Calculated properties

compound & space group & theory & remark & result & measured \\
\hline
ScAgAlSn & Pmmm, No. 47 & r2SCAN & - & C11 148 GPa; C12 61.1 GPa; C13 51.4 GPa; C22 143 GPa; C23 62.8 GPa; C33 134 GPa & - \\
Y5CoTe4 & I4/m, No. 87 & r2SCAN+rVV10 & - & C11 100 GPa; C12 30.2 GPa; C13 23.6 GPa; C33 151 GPa; C44 27.4 GPa; C66 35.4 GPa & - \\
CrRh2O6 & P42/mnm, No. 136 & r2SCAN & - & C11 296 GPa; C12 241 GPa; C13 179 GPa; C33 508 GPa; C44 123 GPa; C66 235 GPa & - \\
SrAg2MnV2O8 & C2/c, No. 15 & r2SCAN+U & - & C46 4.5 GPa & - \\
Er5Mo2O12 & C2 & r2SCAN+U & - & C46 16.4 GPa & - \\
Sr4Mg3Ag2 & C2/m & r2SCAN & - & C11 27.0 GPa; C12 22.1 GPa; C13 13.2 GPa; C22 33.8 GPa; C23 18.9 GPa; C33 32.8 GPa & - \\
MoRh2B4 & Immm, No. 71 & r2SCAN & - & C11 478 GPa; C12 227 GPa; C13 220 GPa; C22 501 GPa; C23 220 GPa; C33 558 GPa & - \\
Na & Im-3m, No. 229 & r2SCAN & - & C11 8.8 GPa; C12 7.2 GPa; C44 6.4 GPa & C11 7 GPa (single crystal, 300 K), C12 6.22 GPa (bcc, single crystal), C44 4.31 GPa (single crystal, 300 K) \\
Sr8Pt2Au & C2/m, No. 12 & r2SCAN & - & C46 3.7 GPa & - \\
K2La2O(BO3)2 & P21/c, No. 14 & r2SCAN & - & C46 -1.2 GPa & - \\
CaNi5P2 & Immm, No. 71 & r2SCAN & - & C11 226 GPa; C12 96.5 GPa; C13 105 GPa; C22 324 GPa; C23 75.7 GPa; C33 231 GPa & - \\
CaTi2O4 & I41/a, No. 88 & r2SCAN+U & - & C16 4.0 GPa & - \\
Sc4Zr3O12 & P1, No. 1 & r2SCAN & - & C44 93.4 GPa; C55 105 GPa; C66 97.5 GPa; C14 -17.3 GPa; C15 7.4 GPa; C16 -6.3 GPa & - \\
La2Pd2Cu3 & C2/m, No. 12 & r2SCAN & - & C44 36.3 GPa; C55 14.1 GPa; C66 19.1 GPa; C15 -14.1 GPa; C25 -2.5 GPa; C35 -9.6 GPa & - \\
NiScGaO4 & Imma & r2SCAN+U & - & C44 96.6 GPa; C55 92.4 GPa; C66 71.7 GPa & - \\
CaIr4Sn6 & I-42m, No. 121 & r2SCAN & - & C11 235 GPa; C12 68.6 GPa; C13 82.1 GPa; C33 253 GPa; C44 70.4 GPa; C66 33.0 GPa & - \\
Ba3Ag3In8 & Immm & r2SCAN & - & C44 30.0 GPa; C55 18.7 GPa; C66 33.7 GPa & - \\
Cu2MgAlTe4 & I-42m, No. 121 & r2SCAN+rVV10 & - & C11 63.3 GPa; C12 47.4 GPa; C13 47.3 GPa; C33 64.4 GPa; C44 18.2 GPa; C66 15.2 GPa & - \\
VPd2Pt8 & C2/m & r2SCAN & - & C46 1.4 GPa & - \\
Sr2FeGe2O7 & P21212, No. 18 & r2SCAN+U & - & C44 21.5 GPa; C55 29.0 GPa; C66 37.9 GPa & - \\
CsSbH2Cl8 & P-1 & r2SCAN+rVV10 & - & C45 -1.9 GPa; C46 -1.2 GPa; C56 1.4 GPa & - \\
MnRhVSe4 & P1, No. 1 & r2SCAN & - & C11 128 GPa; C12 44.3 GPa; C13 40.2 GPa; C22 126 GPa; C23 41.7 GPa; C33 82.1 GPa & - \\
Ag2Au3Ga & C2/c, No. 15 & r2SCAN & - & C46 5.1 GPa & - \\
beta-Ta3Ge & - & r2SCAN & - & C11 307 GPa; C12 191 GPa; C13 152 GPa; C33 319 GPa; C44 85.9 GPa; C66 105 GPa & - \\
Ca2GaBiP & P21/m, No. 11 & r2SCAN+rVV10 & elastically unstable & C46 10.7 GPa & - \\
Y2Au & Pnma, No. 62 & r2SCAN & - & C44 35.1 GPa; C55 11.5 GPa; C66 34.4 GPa & - \\
Cu2GeS3 & P31m, No. 157 & r2SCAN & - & C11 98.0 GPa; C12 67.8 GPa; C13 46.6 GPa; C33 161 GPa; C44 20.0 GPa; C15 8.8 GPa & - \\
LaTi(PO4)2 & C2, No. 5 & r2SCAN+U & - & C46 -12.3 GPa & - \\
Sr2Ni2ZrS5 & C2/m, No. 12 & r2SCAN & - & C46 7.9 GPa & - \\
ZrAs2 & Pnma, No. 62 & r2SCAN & - & C44 61.0 GPa; C55 78.9 GPa; C66 101 GPa & - \\
BaPtS6 & P-1 & r2SCAN+rVV10 & - & C24 3.9 GPa; C25 -1.7 GPa; C26 -5.6 GPa; C34 3.3 GPa; C35 -3.5 GPa; C36 -0.2 GPa & - \\
TaPt7 & C2/m, No. 12 & r2SCAN & - & C11 370 GPa; C12 240 GPa; C13 198 GPa; C22 365 GPa; C23 231 GPa; C33 396 GPa & - \\